Calculations on the (100) surface of Sr2ZrTiO6 in I4/m (5.6 Å film) with B3LYP yield a theoretical bandgap of 5.35 eV. With LDA, we obtain for the (100) surface of In6Al in C2/m (t_film = 5.8 Å) (remark: doubtful: it includes the strain energy of another functional's geometry) an E_surf of 0.52 J m⁻². Calculations on ordered NiGe0.5Si0.5 in P21 with SevenNet-0 (machine-learned potential) yield a compression modulus of 158 GPa. Calculations on hexagonal GdCl3 with PBEsol yield an enthalpy of formation of -2.36 eV atom⁻¹. Experimentally, it has a formation enthalpy of -241 kcal/mol, or -2.61 eV/atom (298 K, critical evaluation of experiments). Calculations on a two-dimensional crystal of ordered W0.5Mo0.5STe in Cm (1-layer) with LDA yield a conduction-band effective mass of 0.47 mₑ. Calculations on the (010) surface of ZrO2 in Pnma (t_film = 8.0 Å) with r2SCAN (remark: doubtful: it includes the strain energy of another functional's geometry) yield an E_surf of 0.66 J m⁻². Experimentally, ZrO2 (amorphous) has a mean surface energy of 0.5 J/m² (surface in air, drop solution calorimetry). Calculations on the (110) surface of rock-salt NaCl in Fm-3m (6.0 Å film) with PBE+D3 yield an ionization potential (IP) of 6.09 eV. Experimentally, NaCl (Fm-3m) has an ionisation energy of 8.54 eV (photoelectric threshold). Calculations on TiSnS4 in Imma with SevenNet-0 (machine-learned potential) yield an enthalpy of formation of -0.84 eV atom⁻¹. With r²SCAN+D3(BJ)-ATM, we obtain for the (11-20) surface of ScTe2Sb3Se in R3m (6.2 Å film) a density of electronic states g(E) within roughly 0.2 eV on either side of the Fermi level of 0.371 states/eV per atom. With PBE, we obtain for the (10-10) surface of HfN in P63/mmc (t_film = 10.9 Å) a WF of 3.79 eV. When HfN (Fm-3m) is measured, the work function is 3.7 eV. Calculations on Ag3Au5Zn8 in Pm-3m with PBE yield a theoretical bandgap of 0.00 eV. With LDA, we obtain for a sheet of W2S3Se in Pmn21 (2 layers) a mh* (harmonic average over directions) of 0.955 mₑ. Calculations on the (11-20) surface of MgGeN2 in P3m1 (9.6 Å film) with HSE06@PBE yield a theoretical bandgap of 2.07 eV. Measurements on MgGeN2 (Pna21) find a band gap of 4.28 eV (film, optical transmittance). With PBE, we obtain for the (11-20) surface of ordered Ga0.5Al0.5N in P3m1 (t_film = 6.3 Å) an ionization potential (IP) of 5.83 eV. With LDA, we obtain for the (100) surface of YAl4N5 in C2/m (17.4 Å film) an ionization potential (IP) of 5.35 eV. Calculations on the (110) surface of TaTiRu2 in P4/mmm (8.7 Å film) with PBEsol yield a nearest-neighbor distance averaged over all atoms of 2.603 Å, a z_max − z_min of the slab's atomic positions of 6.688 Å and a smallest interatomic separation of 2.528 Å. With RPBE, we obtain for ordered Cs0.25Rb0.75O in C2 a mh* (harmonic average over directions) of 3.314 mₑ, a frequency of the highest optical mode at Γ in the computed cell of 741.1 cm⁻¹ and an excess enthalpy over a mechanical mixture of Immm CsO and Immm RbO of 3.769 meV/atom. Calculations on the (11-20) surface of SiC2 in P-3m1 (t_film = 4.4 Å) with PBEsol yield a theoretical smallest valence-to-conduction band gap at the same k-point of 0.160 eV. With PBE+D3, we obtain for the (10-10) surface of cinnabar CdTe in P3121 (t_film = 5.2 Å) (remark: doubtful: it includes the strain energy of another functional's geometry) an E_surf of 0.47 J m⁻². Calculations on a two-dimensional crystal of CrPtSe4 with PBE (remark: doubtful) yield a density of electronic states g(E) within roughly 0.4 eV on either side of the Fermi level of 0.523 states/eV per atom and a spin polarization near the Fermi level of 52.54 %. With PBEsol, we obtain for the (001) surface of HfZrO4 in P21 (10.6 Å film) (remark: doubtful: it includes the strain energy of another functional's geometry) an E_surf of 2.65 J m⁻². Calculations on the (10-10) surface of ordered CsCl0.5Br0.5 in R-3m (t_film = 4.4 Å) with PBE yield an E_surf of 0.17 J m⁻². With GFN1-xTB (tight binding), we obtain for a two-dimensional crystal of MoSeS (remark: doubtful: the cell and its end members may not have kept one structure) a mixing energy relative to isostructural MoSe2 and MoS2 sheets of -12.24 meV/atom. With PBE, we obtain for the (010) surface of Al4As3F3 in Cm (t_film = 5.9 Å) an E_vac − E_CBM of 4.37 eV.